Calculated properties

Within PBEsol, Rb3Sb2Br9 (P-3m1) is found to have a formation energy of -1.13 eV per atom.
Within PBE, sodium hexafluoroaluminate (Na$_{3}$AlF$_{6}$) (P2$_{1}$/c) is found to have a lattice constant a of 5.487 Å, a lattice constant b of 5.689 Å, a lattice constant c of 9.612 Å and a cell angle β of 124.68 degrees. In the lab, Na3AlF6 (P21/c) shows a = 5.392, b = 5.601, c = 7.756 Å (monoclinic alpha phase, powder, 5 K, P21/n setting, neutron diffraction, on the paper's own axes).
MgAgAs-type hafnium nickel tin was studied in r²SCAN0, where its volume equals 18.4 Å³ per atom. In the lab, it shows a volume of 18.77 Å³/atom (diffraction).
Within r²SCAN+D4, L12 Zr$_{3}$Al is found to have a spin moment of Zr of 0.00 μB.
hydrogen trititanate (Ti$_{3}$O$_{5}$(OH)$_{2}$) (C2/m) was studied in r²SCAN, where its volume equals 11.6 Å³ per atom. In the lab, it shows a volume of 11.31 Å³/atom (300 K, diffraction).
Within MS2, SrBi$_{2}$O$_{6}$ (P$\bar{3}$1m) is found to have a volume of 16.1 Å³ per atom. Measurements on it find a volume of 15.77 Å³/atom (diffraction).
Within HSE06, dysprosium oxide (Dy$_{2}$O$_{3}$) (Ia$\bar{3}$) is found to have a formation energy of -3.71 eV per atom. Measurements on it find a formation enthalpy of -445.2 kcal/mol (298 K).
Within rVV10, CsCl-type nitinol is found to have a volume of 13.8 Å³ per atom. Measurements on TiNi (P21/m) find a volume of 13.73 Å³/atom (diffraction).
Within r²SCAN0, bismuthinite (bismuth sulfide) is found to have an isotropic shear modulus of 15.1 GPa, an isotropic Young's modulus of 38.3 GPa, an isotropic Poisson's ratio of 0.269, an elastic constant C11 of 28.8 GPa, an elastic constant C12 of 15.3 GPa and an elastic constant C13 of 12.8 GPa. Measurements on it find a Young's modulus of 41.5 GPa.
Within G0W0 and the Wannier-Mott model, for the lowest exciton, which may be dark or indirect, Sr$_{2}$SnSe$_{5}$ (P2$_{1}$2$_{1}$2) (on the r2SCAN+rVV10 structure) (remark: with the binding by the Wannier–Mott model) is found to have a computed optical gap of 1.95 eV.
Within BLYP, cobalt triphosphide skutterudite is found to have a volume of 15.3 Å³ per atom. Experimentally, CoP3 (Im-3) has a volume of 14.33 Å³/atom (diffraction).
Ba5Nb4O15 (P-3m1) was studied in SCAN, where its lattice constant a equals 5.804 Å and its lattice constant c equals 11.794 Å. When it is measured, a = 5.79, c = 11.75 Å (Ba5Ta4O15 type).
CoFe2O4 (Imma) was studied in PBE+U, where its bulk modulus equals 170 GPa. Measurements on CoFe2O4 (Fd-3m) find a bulk modulus of 185.7 GPa (single crystal, from measured single-crystal elastic constants).
KCu$_{3}$S$_{2}$ (C2/m) (on the r2SCAN structure) was studied in HISS, where its computed band gap equals 1.99 eV. Experimentally, it has a band gap of 1.46 eV (powder, UV-vis absorption).
Within PBE, Na2Zn3(SeO3)4 (C2/c) is found to have a formation energy of -1.19 eV per atom.
Within r²SCAN+D3, CaGeO3 perovskite (Pnma) is found to have an isotropic shear modulus of 119 GPa, an isotropic Young's modulus of 299 GPa, an isotropic Poisson's ratio of 0.256, an elastic constant C11 of 349 GPa, an elastic constant C12 of 130 GPa and an elastic constant C13 of 117 GPa. In the lab, it shows a shear modulus of 109.5 GPa (ultrasonic interferometry with synchrotron X-rays).
Within r²SCAN, SrB6 (Pm-3m) is found to have a cohesive energy of 6.09 eV per atom.
CsCl-type YAg was studied in HSEsol, where its lattice constant a equals 3.601 Å. As measured, it has a = 3.619 Å (300 K).
K4Ge(P2S6)2 (C2/c) (on the r2SCAN+rVV10 structure) was studied in DD-RSH-CAM with spin-orbit coupling, where its computed band gap equals 4.19 eV. In the lab, K4Ge(P2S6)2 (monoclinic) shows a band gap of 3.0 eV (single crystal).
Within LDA, zinc oxide (ZnO) is found to have a longitudinal speed of sound of 6.06 km/s, a transverse speed of sound of 2.68 km/s and a Debye temperature of 400 K. In experiments on ZnO (P63mc), the longitudinal speed of sound is 6.4 km/s (zincite), the transverse speed of sound is 2.84 km/s (Voigt-Reuss-Hill average of measured elastic constants) and the Debye temperature is 415.8 K (wurtzite, single crystal, 293 K, from elastic constants, ultrasonic pulse).
Within RPBE, h-lutetium manganite (P6$_{3}$cm) is found to have a lattice constant a of 6.125 Å and a lattice constant c of 11.544 Å. Experimentally, it has a = 6.045, c = 11.394 Å.
Within MS2, potassium ferrite (KFeO$_{2}$) (Pbca) is found to have a spin moment of Fe of 3.41 μB. When it is measured, the ordered moment is 3.91 μB (for Fe, neutron powder diffraction).
monoclinic HfO2 (P21/c) was studied in HSE06, where its computed least direct gap equals 5.79 eV. Experiment gives it a smallest direct gap of 5.61 eV (monoclinic, powder, 300 K, diffuse reflectance).
Within r²SCAN+D4, brownmillerite dicalcium ferrite is found to have a lattice constant a of 5.415 Å, a lattice constant b of 14.651 Å and a lattice constant c of 5.560 Å. As measured, Ca2Fe2O5 (Pnma) has a = 5.39, b = 14.68, c = 5.64 Å (diffraction, on the paper's own axes).